Crystal & Space group & Case & Theory & Result & experimental value \\
\hline
ordered Ba0.5Ca0.5AgP & P-3m1 & - & DFT-r2SCAN & theoretical density 5.402 g/cm3; average nearest-neighbor distance 2.787 Å; average nearest-neighbor distance around P (CN = 3) 2.552 Å & - \\
NbTa2C2 & R-3m & - & DFT-r2SCAN & theoretical density 12.42 g/cm3; average nearest-neighbor distance 2.184 Å; unit-cell parameter a 3.146 Å; lattice parameter c 22.41 Å; average Ta-site bond length (3 nearest neighbors) 2.166 Å & - \\
BaSnTeO6 & P-6c2 & - & DFT-r2SCAN & theoretical density 5.569 g/cm3; average nearest-neighbor distance 2.040 Å; unit-cell parameter a 5.349 Å; lattice parameter c 11.54 Å; average Sn-site bond length (6 nearest neighbors) 2.070 Å & - \\
Cs2PdF6 & P-3m1 & - & DFT-r2SCAN & theoretical density 4.844 g/cm3; average nearest-neighbor distance 2.191 Å; unit-cell parameter a 6.193 Å; lattice parameter c 5.019 Å; average Cs-site bond length (12 nearest neighbors) 3.161 Å & - \\
Ca2AuSb & P4/mmm & - & DFT-PBEsol & theoretical density 6.592 g/cm3; average nearest-neighbor distance 3.197 Å; unit-cell parameter a 5.146 Å; lattice parameter c 3.795 Å; average Ca-site bond length (8 nearest neighbors) 3.197 Å & - \\
ZrTiW4 & F-43m & - & DFT-r2SCAN & theoretical density 13.56 g/cm3; average nearest-neighbor distance 2.817 Å; unit-cell parameter a 7.538 Å; average Ti-site bond length (16 nearest neighbors) 3.160 Å & - \\
YCu & P6_3/mmc & - & DFT-PBEsol & theoretical density 5.821 g/cm3; average nearest-neighbor distance 2.620 Å; unit-cell parameter a 4.662 Å; lattice parameter c 4.622 Å; average Cu-site bond length (8 nearest neighbors) 2.774 Å & - \\
LaAlSi & I4_1md & - & DFT-r2SCAN & theoretical density 4.670 g/cm3; average nearest-neighbor distance 2.718 Å; unit-cell parameter a 4.338 Å; lattice parameter c 14.66 Å; average Al-site bond length (3 nearest neighbors) 2.474 Å & a = 4.308, c = 14.662 Å (body-centered tetragonal, LaPtGe-type, powder x-ray diffraction) \\
Rb4AuBr3 & Cmmm & - & DFT-HSE06 & theoretical density 3.739 g/cm3; average nearest-neighbor distance 3.494 Å; unit-cell parameter a 9.938 Å; length of lattice vector b 14.04 Å; lattice parameter c 4.955 Å; average Rb-site bond length (6 nearest neighbors) 3.509 Å & - \\
K2FBr & R-3m & - & DFT-HSE06 & theoretical density 2.706 g/cm3; average nearest-neighbor distance 2.920 Å; unit-cell parameter a 4.209 Å; lattice parameter c 21.25 Å; average K-site bond length (3 nearest neighbors) 2.821 Å & - \\
Ir2CuPt & Fm-3m & - & DFT-r2SCAN & theoretical density 18.99 g/cm3; average nearest-neighbor distance 2.633 Å; unit-cell parameter a 6.082 Å; average Pt-site bond length (8 nearest neighbors) 2.633 Å & - \\
Sr3Hf3Sb2P4 & P-1 & - & DFT-r2SCAN & theoretical density 6.425 g/cm3; average nearest-neighbor distance 2.769 Å; unit-cell parameter a 6.988 Å; length of lattice vector b 7.023 Å; lattice parameter c 7.432 Å; average Sr-site bond length (6 nearest neighbors) 3.124 Å & - \\
ordered Cu2ZnSi0.5Ge0.5Se2.5S1.5 & P1 & - & DFT-HSE06 & theoretical density 4.922 g/cm3; average nearest-neighbor distance 2.283 Å; unit-cell parameter a 6.357 Å; length of lattice vector b 6.754 Å; lattice parameter c 7.675 Å; average nearest-neighbor distance around Si (CN = 4) 2.226 Å & - \\
RbBaF3 & R3c & - & DFT-HSE06 & theoretical density 3.884 g/cm3; average nearest-neighbor distance 2.620 Å; unit-cell parameter a 6.886 Å; lattice parameter c 17.48 Å; average Rb-site bond length (6 nearest neighbors) 2.867 Å & - \\
ordered BeCd0.5Zn0.5Se2 & Amm2 & - & DFT-r2SCAN & theoretical density 5.005 g/cm3; average nearest-neighbor distance 2.333 Å; unit-cell parameter a 3.864 Å; length of lattice vector b 7.760 Å; lattice parameter c 11.32 Å; average Be-site bond length (4 nearest neighbors) 2.284 Å & - \\
spinel MgTi2O4 & - & ε_[001] = +1%, uniaxial & DFT-r2SCAN & theoretical density 4.036 g/cm3; average nearest-neighbor distance 1.981 Å; shortest center-to-vertex distance in the O coordination polyhedron 1.955 Å; d_max from O to its first coordination shell 2.051 Å; average strain perpendicular to the loading direction -0.376 % & unstrained MgTi2O4 (spinel, Fd-3m): density 4.05 g/cm³ (pycnometry) \\